Crystal; Space group; Case; Functional; Remark; Result; measured
tetragonal Sr2NiWO6; -; +2% uniaxial strain along [001]; HSEsol; -; theoretical band gap 3.77 eV; unstrained Sr2NiWO6 (I4/m): band gap 3.3 eV (powder, UV-vis diffuse reflectance)
triclinic C20H12N4NiS8; P-1, no. 2; at 4 GPa; r2SCAN+D3(BJ); -; volume 10.4 Å³ per atom; C20H12N4NiS8 (P-1) at ambient pressure: volume 13.13 Å³/atom (293 K, diffraction)
A15 Nb3Au; -; -2.4% biaxial strain in the (001) plane; r²SCAN; -; "density 11.51 g/cm³; mean distance to the nearest neighbour 2.631 Å; shortest distance from Au to its first shell of neighbours 2.853 Å; longest distance from Au to its first shell of neighbours 2.933 Å; strain normal to the (001) plane 1.685 %"; -
tetragonal BaRu2SbP; I4mm, no. 107; -; HSE; -; bulk modulus 78 GPa; -
COSe; R3m; +1.5% biaxial strain in the (10-10) plane; HSE06+D3; -; "lattice constant c 6.127 Å; density 2.255 g/cm³; mean distance to the nearest neighbour 1.340 Å; shortest distance from C to its first shell of neighbours 1.159 Å; longest distance from C to its first shell of neighbours 1.159 Å; strain normal to the (10-10) plane -0.722 %"; -
monoclinic OsGaO4; P2_1/c, no. 14; -; vdW-DF-cx; -; density of states within about 0.4 eV of the Fermi level 0.550 states/eV per atom; -
hexagonal Sc2Co3In; P6_3/mmc, no. 194; -; HSE; -; theoretical band gap 0.00 eV; -
monoclinic C18H19Br2FeN6O3S2; Cc, no. 9; -; rVV10; doubtful: the run may have ended in a false, metastable or unconverged electronic or spin state; energy of formation -0.20 eV per atom; -
tetragonal Ni4AgAl3; P4/mmm, no. 123; -; r²SCAN; -; density of states within about 0.2 eV of the Fermi level 0.534 states/eV per atom; -
trigonal CdSb2; P-3m1, no. 164; -; HSE; doubtful: it includes the strain energy of another functional's geometry; energy of formation 0.08 eV per atom; -
trigonal Fe2Si; P-3m1, no. 164; +1.6% uniaxial strain along [0001]; HSE12; -; "density of states within about 0.2 eV of the Fermi level 0.286 states/eV per atom; spin polarisation near the Fermi level -29.29 %; largest spin moment on one atom 3.058 μB"; -
tetragonal CoPt; P4/nmm, no. 129; -; MACE-MPA-0 (machine-learned potential); -; "shear modulus (Hill average) 102.8 GPa; Young's modulus (Hill average) 271.7 GPa; elastic constant C11 430.5 GPa; elastic constant C12 127.1 GPa; elastic constant C13 203.3 GPa; elastic constant C33 356.9 GPa"; CoPt (phase not stated): Young's modulus 196.13 GPa (tempered after quenching, partly ordered)
SrLa3Mg4; I4/mmm; -; GGA-PBEsol; -; energy of formation -0.07 eV per atom; -
hexagonal NbNi7; P-6m2, no. 187; -; r²SCAN; -; volume 11.2 Å³ per atom; -
tetragonal BaMnAs; P4/nmm, no. 129; on the lattice of BaMnP; PBEsol+DMFT; -; "largest lasting moment of a d shell in the paramagnet 2.234 μB; largest instantaneous moment of a d shell 2.788 μB"; -
ZnHgSSe; P3m1; -3% biaxial strain in the (10-10) plane; TASK; -; mean electron mass 0.14 electron masses; -